First-principles data

compound  symmetry  system  measured  functional  remark  result
MgZnSiO4  I212121  [010], [100] shear strain component = +1.5%  -  PBEsol  -  mean nearest-neighbour distance 1.738 Å; min. Mg–1NN distance 1.965 Å; longest center-to-vertex distance in the Mg coordination polyhedron 1.975 Å
cuprite-type Ag2O  -  under 2 GPa  Ag2O (Pn-3m) at ambient pressure: volume 17.50 Å³/atom (diffraction)  PBE+D3(BJ)  -  volume 17.4 Å^3/atom
NbTi2SnO8  Imm2  -  -  PBE  doubtful  D(E) averaged from about 0.4 eV below to about 0.4 eV above EF 0.322 states/eV per atom; spin polarisation of the electronic states near the Fermi level 10.92 %
10H-ZnS  P63mc  uniaxially strained by -0.5% along [11-20]  unstrained ZnS (phase not stated): electron mass 0.28 m_e (at Γ)  r²SCAN  -  electron effective mass 0.20 mₑ
CSi7  R3  -1.5% uniaxial strain along [11-20]  -  PBE  -  D(E) averaged from about 0.2 eV below to about 0.2 eV above EF 0.142 states/eV per atom; energy relative to the unstrained structure 1.895 meV/atom; uniaxial stress σ (positive in tension) -2.536 GPa
wurtzite GaP  P63mc  -  GaP (P63mc): band gap 2.19 eV (nanostructure, film, 10 K, photoluminescence excitation)  PBEsol  -  calculated E_gap 1.29 eV
RuNi  R-3m  +1.6% (0001) biaxial strain, out-of-plane dimension fixed  -  PW91  -  D(E) averaged from about 0.2 eV below to about 0.2 eV above EF 1.498 states/eV per atom; average electron speed at the Fermi level 3.417 10⁵ m/s; energy relative to the unstrained structure 12.05 meV/atom; average in-plane stress (tensile positive) 9.005 GPa
NiO  Fm-3m  -  ordered moment 2 μB (for Ni, bulk)  LDA  not the ground state  D(E) averaged from about 0.4 eV below to about 0.4 eV above EF 1.270 states/eV per atom; spin polarisation of the electronic states near the Fermi level -26.42 %; highest spin magnetic moment among all atomic sites 0.443 μ_B
MgCd3S2Se2  Amm2  -  -  PBEsol  -  orientationally averaged effective hole mass (harmonic average) 0.279 mₑ
CuAlTi2O6  R3  +1.2% isotropic strain within the (0001) plane  -  rigid-ion Morse (force field)  -  volume 9.7 Å^3/atom
MgTiO3  C2/m  -  MgTiO3 (R-3): Debye temperature 687 K (from elastic constants, from the density and sound velocities measured by Liebermann); MgTiO3 (ilmenite structure, R-3): longitudinal speed of sound 8.38 km/s (polycrystal), transverse speed of sound 4.49 km/s (polycrystal)  SevenNet-0 (machine-learned potential)  -  Voigt–Reuss–Hill shear modulus 49.34 GPa; E_Hill 128.8 GPa; Hill-averaged Poisson ratio 0.306; longitudinal wave speed cL in a polycrystal 7.261 km/s; vt (polycrystal) 3.842 km/s; Debye temperature from elastic wave velocities 559.4 K
Sn2Pb3Si3  Pm  -  -  PBE  -  a 7.631 Å; b 3.975 Å; lattice parameter c 8.395 Å; mass per unit volume 6.151 g/cm³; mean nearest-neighbour distance 2.599 Å; lattice angle β of the conventional cell 90.15 °
In4Ga2Se5S  -  2D slab, +1.5% in-plane biaxial strain  -  PBEsol  doubtful  orientationally averaged effective hole mass (harmonic average) 2.878 mₑ
ZrSnSSe3  P3m1  +2% isotropic strain within the (0001) plane  -  PBE+D3(BJ)  -  calculated E_gap 0.37 eV
AgCoO2  R-3m  -  -  revPBE  -  volume 11.2 Å^3/atom
Ag2NiSn  Pmmn  -  -  PBEsol  -  formation energy 0.00 eV/atom
Nb2O5  Pbam  +0.75% isotropic strain within the (010) plane  unstrained Nb2O5 (C2/c): volume 11.91 Å³/atom (diffraction)  PBE  -  volume 17.9 Å^3/atom
Zr3Se4Te2  -  sheet, on the lattice of Pt3Se4Te2  -  RPBE+SOC  -  D(E) averaged from about 0.2 eV below to about 0.2 eV above EF 0.176 states/eV per atom
MoPtTe4  P-3m1  -  -  PBEsol  -  volume 24.7 Å^3/atom
In2Ga2SSe3  P3m1  at 0.5 GPa  -  r2SCAN+D3(BJ)  -  volume 25.7 Å^3/atom
1T-TiSe2  -  -  volume 21.80 Å³/atom (diffraction)  LDA  -  volume 20.5 Å^3/atom
ScIn3  Pm-3m  lattice parameters set to LaIn3 values  -  PBEsol  -  bulk modulus 27 GPa
Zr3Sn3N8  R-3m  -  -  PET-OMat-S (machine-learned potential)  -  c44 75.73 GPa; Hill-averaged Poisson ratio 0.290; longitudinal wave speed cL in a polycrystal 6.666 km/s; vt (polycrystal) 3.623 km/s; Debye temperature from elastic wave velocities 501.8 K
ScIn2AlO6  Cm  uniaxially strained by +0.5% along [100]  -  PBE  -  energy relative to the unstrained structure 0.063 meV/atom; uniaxial stress σ (positive in tension) 0.483 GPa